Calculated properties

Formula, Symmetry, Case, Theory, Remark, Calculated bandgap energy [eV], experiment
MgBaH₄, No. 63, "(110) slab, 7.9-Å-thick slab", HISS, -, 3.50, -
TiZrHf₄N₂, No. 12, -, PBEsol+DMFT, -, 0.00, -
Ni₃IrB₂, No. 12, "(001) slab, 12.0-Å-thick slab", HSE06 hybrid DFT, -, 0.00, -
Zn₃Ag₂Au₆, No. 12, "(001) slab, 10.3-Å-thick slab", HSE03, -, 0.00, -
NbTaO₅, No. 11, "(010) slab, 7.7-Å-thick slab", HSE06@PBE, -, 4.40, -
Ni₂Ti₄P₃, No. 38, "(010) slab, 10.7-Å-thick slab", HSEsol, -, 0.00, -
AuWTa, No. 129, -, HSE06 hybrid DFT, -, 0.00, -
RuTaZr, No. 107, -, HSE06 hybrid DFT, -, 0.00, -
Sc₇Y₃, -, "thin film exposing the (100) face, ~8 Å slab cut parallel to {110} of the cubic parent structure, with Zr occupying the outermost Sc sites", HSE06 hybrid DFT, -, 0.00, -
α-cristobalite BeF2, P41212, -, v2-sregTM, -, 8.00, -
NiSc₂Mg, No. 123, "(110) slab, 9.0-Å-thick slab", DFT (PBEsol), -, 0.00, -
CuNi₂Mn, No. 139, -, DFT (PBEsol), -, 0.00, -
Sn₅Se₆, No. 12, -, HSE06 hybrid DFT, -, 0.00, -
HfMgAs₂, No. 166, "(101̄0) slab, 6.6-Å-thick slab", HSE06 hybrid DFT, -, 0.00, -
ZnCdO₂, No. 36, "(010) slab, 19.0-Å-thick slab", HSE06 hybrid DFT, -, 1.16, -
rhombohedral diindium trioxide, -, "(0001) slab, 4.9-Å-thick slab", GW (G0W0 from r2SCAN), -, 3.22, "bulk In2O3 (corundum (α), R-3c): optical gap = 3.7 eV"
Sr2YS3, P-3m1, -, HSE06 hybrid DFT, -, 0.00, -
AuPt₂Ba₆, No. 162, "(101̄0) slab, 13.7-Å-thick slab", WC, -, 0.00, -
Mn₃ScS₄, No. 221, -, HSE06 hybrid DFT, not the ground state, 0.00, -
RbKS, Pnma, "(001) surface, 9.4 Å film", MGGAC, -, 2.57, -
BiAu₂Pd₂, -, "thin film exposing the (100) face, ca. 14 Å thick, in the ordered crystal's own setting, outermost Au sites occupied by Cu", HSE06 hybrid DFT, -, 0.00, -
Ag₂GeS₃, No. 14, "(010) slab, 9.7-Å-thick slab", DFT-LDA, -, 1.44, "Ag2GeS3 (Cmc21): optical gap = 2.04 eV (extrapolated as for an indirect gap, at an unstated temperature, by diffuse reflectance, on a polycrystalline sample)"
Al5GaS6, Cm, -, DFT-LDA, -, 1.47, -
OsScGe, No. 189, "(101̄0) slab, 12.0-Å-thick slab", HSE06 hybrid DFT, -, 0.00, -
AlCuCoIr, No. 216, "(110) slab, 8.2-Å-thick slab", r2SCAN meta-GGA, -, 0.00, -
AlGaZn₂La, No. 44, -, DFT (PBEsol), -, 0.00, -
KRb2SnPbCl8, P-1, -, DFT (PBEsol), -, 0.00, -
TiSn2TaS8, P2/m, "sheet, 3 layers", HSEsol, -, 0.00, -
NiTiSc, No. 62, "(001) slab, 14.7-Å-thick slab", HISS, -, 0.00, -
CaZnSn, F-43m, -, TM, -, 0.00, -
PdSr₃Ca, No. 42, -, DFT (PBEsol), -, 0.00, -
InRh₃, No. 139, "(100) slab, 5.9-Å-thick slab", r2SCAN meta-GGA, -, 0.00, -